DFT results

[PET-OMat-S (machine-learned potential)] V5W2 in I4/mmm: shear modulus (Hill average) = 30.63 GPa, Young's modulus (Hill average) = 87.47 GPa, elastic constant C11 = 302.2 GPa, elastic constant C12 = 149.2 GPa, elastic constant C13 = 154.4 GPa, elastic constant C33 = 294.1 GPa
[HSE] 1:2 ordered perovskite Ba3MgTa2O9, at 9 gigapascals: change in volume = -5.327 %
[WC] TaNbNiAl in F-43m, fixed TaMoNiAl cell: density of states within about 0.2 eV of the Fermi level = 1.377 states/eV per atom, mean Fermi velocity = 2.249 10⁵ m/s, largest spin moment on one atom = 0.000 μB
[HSE] CdI3 in C2, ε_biax = +0.8% in the (100) plane: calculated smallest direct gap = 2.859 eV, median energy of the optical transitions = 6.293 eV
[DFT-LDA] WSi2 in Pnma: density of states within about 0.4 eV of the Fermi level = 0.104 states/eV per atom
[MACE-MPA-0 (machine-learned potential)] Ti4WIn3 in P4/mmm: elastic constant C44 = 72.63 GPa, Poisson's ratio (Hill average) = 0.312, longitudinal speed of sound in a polycrystal = 4.715 km/s, transverse speed of sound in a polycrystal = 2.465 km/s, elastic Debye temperature = 309.8 K
[r2SCAN+D3(BJ)] stibnite Sb2S3, -0.75% uniaxial deformation along [001]: volume = 24 Å³ per atom; vs expt.: unstrained Sb2S3 (Pnma): volume 24.25 Å³/atom (diffraction)
[rVV10] C2CuN2Se2 in C2/m, at 1 gigapascals (remark: doubtful): density of states within about 0.2 eV of the Fermi level = 0.369 states/eV per atom, largest spin moment on one atom = 0.000 μB